First-principles data

rhombohedral Y₁₅Bi₁₆MoO₄₈ (space group No. 146) by r2SCAN (remark: the magnetic order is undecided) => largest atomic moment 1.71 μB, magnetisation 0.03 T, lead of parallel spins over the best other order 0.0 meV per magnetic atom
triclinic Cu₁₆RuMo₇O₃₂ (space group No. 1) by r2SCAN => energy of formation -1.30 eV/atom
monoclinic Ba₇B₄S₁₃ (space group No. 15) by HISS => calculated band gap by HISS 3.78 eV, calculated excess of the least direct gap over the band gap by HISS 0.01 eV
orthorhombic PrOS (space group No. 64), (310) slab by r2SCAN => surface energy 0.94 J/m2
orthorhombic YHf₃N (space group No. 31) by r2SCAN => bulk modulus 102 GPa
SrGa12O19 (space group P63/mmc) by HSE06 => calculated least direct gap 3.99 eV
rhombohedral La₂Mn₆CrRh₇O₂₄ (space group No. 148) by HSE06 => volume 10.4 Å³/atom
monoclinic Sb(BF₄)F₄ (space group No. 14) by r2SCAN => density 3.17 g/cm³, energy above competing phases 26 meV/atom, cohesive energy 4.19 eV/atom
orthorhombic Sc₂Zn₂Al (space group No. 65), (001) slab by r2SCAN => surface energy 1.44 J/m2
rhombohedral La₈InAl₇O₂₄ (space group No. 148), spin polarization neglected by r2SCANh => calculated band gap 5.56 eV
PdGeS (space group Pca21) by a fit to the RPA's screening (on r2SCAN's bands) => inverse range of the screening 1.36 Å⁻¹
hexagonal Sc₃Au₂In₃ (space group No. 189), (101̄0) slab by RPBE => adsorption energy of O by RPBE -2.51 eV, adsorption energy of OH by RPBE -2.11 eV, adsorption energy of O less that of OH by RPBE -0.40 eV
Mg2GeSe4 (space group Pnma) by G0W0 from r2SCAN (with r2SCAN's spin-orbit coupling added) => calculated least direct gap by G0W0 with spin-orbit coupling 3.07 eV, calculated excess of the least direct gap over the band gap by G0W0 with spin-orbit coupling 0.11 eV
monoclinic Sn₁₆(AsF₃)(BF₄)₇F₂₅ (space group No. 8) by HSE06 => calculated least direct gap 5.17 eV, calculated band gap with spin-orbit coupling 5.06 eV
Ruddlesden-Popper Sr2ZrO4 (space group I4/mmm) by HSE06 => calculated band gap 4.73 eV
tetragonal Tb₂Ti₂O₅S₂ (space group No. 139) by r2SCAN (remark: 4f moments left out) => net moment 0.00 μB/atom
spinel ZnIn₂O₄, species: H2O by HSE06 => energy given off on taking up H2O 0.72 eV per molecule, mass that the first step takes up as H2O 15.1 %
orthorhombic Ti₂Zn₂In (space group No. 65) by r2SCAN (remark: the magnetic order is undecided) => largest atomic moment 0.47 μB, magnetisation 0.00 T, size of the spin polarisation at Fermi level 0.00 %, lead of parallel spins over the best other order -2 meV per magnetic atom
tetragonal Zr₄CoPd (space group No. 97), (312) slab by r2SCAN => surface energy 1.77 J/m2
famatinite-type Cu₃SbSe₄, (102) slab by RPBE => adsorption energy of H by RPBE -0.17 eV, adsorption energy of OH by RPBE 0.68 eV, adsorption energy of H less that of OH by RPBE -0.85 eV
hexagonal FeMo₇S₁₆ (space group No. 187) by r2SCAN+rVV10 (remark: the magnetic order is undecided) => largest atomic moment 2.47 μB, magnetisation 0.05 T, size of the spin polarisation at Fermi level 81 %, lead of parallel spins over the best other order 0.0 meV per magnetic atom
tetragonal La₃₂PN₃₁ (space group No. 99) by r2SCANh => calculated band gap 0.85 eV
monoclinic BiSbO₄ (space group No. 14) by r2SCAN+rVV10 => volume 14.1 Å³/atom; vs experiment: BiSbO4 (C2/c): volume = 12.86 Å³/atom (293 K, diffraction)
orthorhombic MnFe₂Ge₃ (space group No. 65), dilute limit of Sb doping by r2SCAN => heat of solution of Sb 0.14 eV, heat of solution of Sb at saturation 0.24 eV, change of volume by one atom of Sb 5.6 Å³
NaMo6Se8 (space group P1) by r2SCANh => net moment 0.00 μB/atom
LN-type ZnSnO₃, (112̄6) slab by PBEsol (remark: may be polar) => surface energy 1.47 J/m2
rhombohedral Fe₅Co₄Ge (space group No. 166), (101̄7) slab by r2SCAN => surface energy 2.48 J/m2
orthorhombic Ta₃Nb₂B₆ (space group No. 65) by r2SCAN => shear modulus 224 GPa, Young's modulus 536 GPa
orthorhombic BaTi₂O₅ (space group No. 62), (100) slab by r2SCAN => surface energy 0.80 J/m2
orthorhombic ordered Hf₀.₅Ti₁.₅Si (space group No. 42) by r2SCAN => density 6.42 g/cm³, energy above competing phases 46 meV/atom, states at Fermi level 0.42 per eV per atom
tetragonal Rb₃YF₆ (space group No. 139) by r2SCAN => net moment 0.00 μB/atom
rhombohedral ordered Hf₀.₂₅Ti₀.₇₅Ru (space group No. 166) by r2SCAN => volume 15.1 Å³/atom